Q: What does WC give for cubic CaTiO3 (space group Pm-3m) (remark: doubtful: it includes the strain energy of another functional's geometry)?
A: The energy of formation is -3.20 eV/atom.
As measured, CaTiO3 (Pnma) has a formation enthalpy of -1660.6 kJ/mol (298 K).

Task: estimate the PBEsol result for BaTi2HfO6 (space group R32).
Answer: density of states within about 0.2 eV of the Fermi level 0.413 states/eV per atom, spin polarisation near the Fermi level 36.49 % and largest spin moment on one atom 0.581 μB

Task: estimate the BLYP result for LiScF4 (space group R-3m) (under an applied pressure of 6 GPa).
Answer: computed band gap 5.68 eV

Q: What does LDA give for PbSi2 (space group P3m1)?
A: The bulk modulus is 65 GPa.

Task: estimate the GW (G0W0 from PBE) result for Al5P3As2 (space group R3m).
Answer: computed smallest direct gap 2.998 eV

Q: What does HSE06 give for ordered In0.5Sc0.5N (space group P3m1)?
A: The computed smallest direct gap is 2.374 eV.

Q: What does PBEsol give for rocksalt TiN (space group Fm-3m) (-0.75% strain applied along the [110] axis)?
A: The volume is 9.3 Å³/atom.
When unstrained TiN (Fm-3m) is measured, the volume is 9.49 Å³/atom (diffraction).

Task: estimate the r2SCAN result for In2AlP3 (space group P3m1).
Answer: computed band gap 1.48 eV

Task: estimate the r2SCAN result for CsCl-type CsI (under an applied pressure of 1.5 GPa).
Answer: volume 44.6 Å³/atom
Experimentally, CsI (Pm-3m) at ambient pressure has a volume of 47.62 Å³/atom (diffraction).

Task: estimate the rigid-ion Morse (force field) result for TiSn3O8 (space group Immm) (-1.5% strain applied along the [100] axis).
Answer: lowest optical phonon at the zone centre (negative if imaginary) 133.3 cm⁻¹

Q: What does LDA give for a two-dimensional crystal of AlBP2?
A: The ionization energy is 5.47 eV.

Q: What does Stillinger-Weber (force field) give for Hg2SeTe (space group P3m1) (on the lattice of Cd2SeTe)?
A: The lowest optical phonon at the zone centre (negative if imaginary) is 41.24 cm⁻¹.